Simulation summary

With DFT-PBEsol, we obtain for the (010) surface of YTaO4 (P2/c) (16.1 Å film) a theoretical VBM–CBM gap of 4.17 eV. As measured, YTaO4 (P2/c) has an optical gap of 5.1 eV (at an unstated temperature, from absorption and luminescence, on a powder).